Compound  Symmetry  Method  Result  lab value
ZrPt2S5Se  Cm  rVV10  G_Hill 17.21 GPa; VRH Young's modulus 44.95 GPa; Poisson's ratio (Voigt–Reuss–Hill average) 0.306  -
Hg5S2Se2Te  I-4m2  PET-OMat-S (machine-learned potential)  lowest Γ-point phonon frequency excluding acoustic modes (imaginary reported as negative) 15.75 1/cm  -
LuNi₂P₂  P-3m1  DFT-r2SCAN  crystallographic density Dx 7.827 g/cc; nearest-neighbor distance averaged over all atoms 2.322 Å; unit-cell parameter a 3.750 Å; lattice parameter c 6.171 Å; ⟨dNN⟩ (Lu site, 6-fold coordination) 2.758 Å  -
LaAuGe  P-6m2  HISS+SOC  mean atomic volume 23.9 A^3/atom  LaAuGe (P63mc): volume 23.45 Å³/atom (diffraction)